Calculated properties

Compound & Space group & experiment & Method & Result \\
\hline
(NO$_{2}$)AsF$_{6}$ & C2/m, no. 12 & - & r2SCAN+rVV10 & m$_{h}$* along b 7.1 m_e; hole band mass in a direction inclined at 14° to [001] 8.6 m_e; hole effective mass at 14° from the a* axis 14 m_e \\
Pd3Zn & I4/mmm & - & DFT-r2SCAN & ε$_{2}$ at 0.5 eV excluding the intraband (Drude) term 71; ε$_{2}$ at 0.75 eV excluding the intraband (Drude) term 53; ε$_{2}$ at 1 eV excluding the intraband (Drude) term 56; ε$_{2}$ at 1.25 eV excluding the intraband (Drude) term 48; ε$_{2}$ at 1.5 eV excluding the intraband (Drude) term 29; ε$_{2}$ at 2 eV excluding the intraband (Drude) term 20 \\
Ca$_{3}$HfNb$_{3}$N$_{8}$ & R$\bar{3}$m, no. 166 & - & DFT-r2SCAN & ΔE$_{f}$ -1.38 eV/atom \\
YCuSe$_{2}$ & Pnma, no. 62 & - & DFT-r2SCAN & m$_{e}$* along b 0.31 m_e; electron effective mass along [001] 3.6 m_e; electron effective mass along a 3.8 m_e \\
TaAlGe & Fdd2 & - & DFT-r2SCAN & orbital-resolved DOS at E$_{F}$ for Ta 5d (eV⁻¹ per Ta atom) 0.59; orbital-resolved DOS at E$_{F}$ for Al 3p (eV⁻¹ per Al atom) 0.084; orbital-resolved DOS at E$_{F}$ for Ge 4s (eV⁻¹ per Ge atom) 0.010; orbital-resolved DOS at E$_{F}$ for Ge 4p (eV⁻¹ per Ge atom) 0.11 \\
C₉H₁₁CdClN₆O & P1̄, #2 & - & r2SCAN+rVV10 & shear modulus G 5.0 GPa; elastic modulus 12.8 GPa; negative ratio of transverse to axial strain 0.27; D$_{calc}$ 1.95 g cm⁻³; bulk modulus B 6.0 GPa; universal elastic anisotropy (A$_{U}$) 13 \\
Ho$_{2}$Ti$_{2}$O$_{7}$ pyrochlore & - & bulk modulus 193.5 GPa (single crystal, resonant ultrasound spectroscopy) & DFT-r2SCAN & bulk modulus B$_{0}$ 210 GPa \\
ScRh2Ga3 & Cmcm & - & DFT-r2SCAN & plasma frequency ω$_{p}$ 4.33 eV; rms Fermi velocity ⟨v_F²⟩^(1/2) 5.63 ×10⁵ m/s; interconnect figure of merit ρλ 15.5 ×10⁻¹⁶ Ω m²; lowest plasma frequency ω$_{p}$ 3.47 eV; maximum plasma frequency 4.97 eV; resistivity–mean free path product along the best axis 12.4 ×10⁻¹⁶ Ω m² \\